{"formula": "Cu(N2)(AsF6)", "sg": "Pnma", "case": "nonmagnetic calculation", "xc": "r²SCAN+rVV10", "volume per atom [Å3/atom]": 13.7}
{"formula": "ZnSnP2", "sg": "P-3m1", "xc": "DFT (PBEsol)", "volume per atom [Å3/atom]": 22.0}
{"formula": "Y3FeO6", "sg": "Cmc2_1", "xc": "r²SCANh", "volume per atom [Å3/atom]": 13.2}
{"formula": "TlBa2TaO6", "sg": "Fm-3m", "xc": "DFT (r2SCAN)", "volume per atom [Å3/atom]": 15.0}
{"formula": "EuTcO3", "sg": "Pnma", "xc": "hybrid DFT (HSE06)", "volume per atom [Å3/atom]": 12.3}
{"formula": "Zr9C6As4", "sg": "C2/m", "xc": "DFT (r2SCAN)", "volume per atom [Å3/atom]": 15.8}
{"formula": "Sr3CaO4", "sg": "Pm-3m", "xc": "r²SCAN+rVV10", "volume per atom [Å3/atom]": 16.2}
{"formula": "GeSiSe4", "sg": "P-42m", "xc": "r²SCAN+rVV10", "volume per atom [Å3/atom]": 25.4}
{"formula": "Rb2SrB3CN2", "sg": "C2", "xc": "r²SCAN+rVV10", "volume per atom [Å3/atom]": 26.3}
{"formula": "CuSe", "sg": "P-3m1", "xc": "DFT (r2SCAN)", "volume per atom [Å3/atom]": 19.6, "experimental value": "CuSe (P63/mmc): volume = 19.31 Å³/atom (diffraction)"}
{"formula": "SrO", "sg": "P6_3/mmc", "xc": "DFT (r2SCAN)", "volume per atom [Å3/atom]": 17.1, "experimental value": "SrO (Fm-3m): volume = 17.19 Å³/atom (298 K, diffraction)"}
{"formula": "Bi3SbS6", "sg": "P21/m", "xc": "r²SCAN+D4", "volume per atom [Å3/atom]": 26.0}